At the WC level, a Ca-on-Ba substitution (12-fold site) in barium strontium niobium oxide (Ba3SrNb2O9) (space group P-3m1, No. 164) (1 of 6 replaced) shows a computed largest eigenvalue gap in the neighborhood of the Fermi level of 2.907 eV and a computed gap between the highest occupied and lowest unoccupied levels of 2.907 eV.
According to r2SCAN, a B substitutional in carbon (space group I41/amd, No. 141) (6.25% B-doped, under -1% (001) epitaxial strain) has a computed largest eigenvalue gap in the neighborhood of the Fermi level of 3.640 eV and a computed gap between the highest occupied and lowest unoccupied levels of 0.000 eV. Experiment gives undoped C (diamond, Fd-3m) a band gap of 5.5 eV (300 K).
At the HSE06 level, barium cobalt oxide (Ba2CoO4) (space group Pnma, No. 62) (remark: not the ground state) shows a computed largest eigenvalue gap in the neighborhood of the Fermi level of 2.855 eV, a computed gap between the highest occupied and lowest unoccupied levels of 2.855 eV and a largest local magnetic moment (spin contribution) of 3.035 Bohr magnetons. When Ba2CoO4 (monoclinic, P21/c) is measured, the ordered moment is 2.69 μB (single crystal, for Co, 5 K, single-crystal neutron diffraction).
According to HSE06@PBE, a neutral O vacancy (next to 1 Mg and 3 Zn) in MgZnO2 (space group P3m1) (under +1.5% of biaxial strain in the (0001) plane, 36-atom cell) has a computed largest eigenvalue gap in the neighborhood of the Fermi level of 3.061 eV and a computed gap between the highest occupied and lowest unoccupied levels of 3.061 eV. In experiments on MgZnO2 (alloy, P63mc), the band gap is 4.5 eV (film).